Simulation summary

At the optB88-vdW level, orthorhombic SnMg<sub>3</sub>SeTe<sub>3</sub> (Pmm2) shows a hole mass (harmonic mean over directions) of 0.757 m_e.
According to SG4, hexagonal tantalum nitride (P6<sub>3</sub>/mmc) has an energy of formation of -1.07 eV/atom. As measured, TaN (phase not stated) has a formation enthalpy of -58.2 kcal/mol (298 K).
According to LDA (VWN), trigonal TiZrTaSe<sub>6</sub> (P3m1) has a calculated band gap of 0.00 eV.
At the optB88-vdW level, orthorhombic Li<sub>2</sub>PbSSe<sub>2</sub> (Cmc2<sub>1</sub>) shows a mean electron mass of 0.67 m_e.
At the DFT (LDA) level, Sr2CuAl (R3m) shows a density of states within about 0.2 eV of the Fermi level of 0.994 states/eV per atom.
At the r²SCAN+rVV10+SOC level, rhombohedral BeHgMg<sub>2</sub>S<sub>4</sub> (R3m) shows a mean electron mass of 0.26 m_e.
At the DFT (r2SCAN) level, La2Ag3Si (Pmm2) (on the lattice of La2Pt3Si) shows a density of states within about 0.2 eV of the Fermi level of 0.558 states/eV per atom.
According to DFT (PBEsol), Nb2H (C222) has a volume of 12.7 Å³/atom.
At the AK13 level, tetragonal KCd<sub>2</sub>AlS<sub>4</sub> (I-42m) shows a calculated smallest direct gap of 2.775 eV.
At the LAK level, molybdenum (+1.5% axial strain in the [001] direction) shows a resistivity times mean free path, ρλ (in the basal plane) of 6.990 10⁻¹⁶ Ω m², a resistivity times mean free path, ρλ (along c) of 7.048 10⁻¹⁶ Ω m², an energy relative to the unstrained cell of 4.545 meV/atom and a uniaxial stress, positive in tension of 5.683 GPa.
At the DFT (LDA) level, trigonal Ti<sub>4</sub>CSb<sub>2</sub>P (P-3m1) shows a volume of 15.7 Å³/atom.
According to HSE12s, cubic niobium monoxide (Pm-3m) (-1% axial strain in the [111] direction) has a volume of 12.2 Å³/atom. As measured, unstrained NbO (Pm-3m) has a volume of 12.44 Å³/atom (diffraction).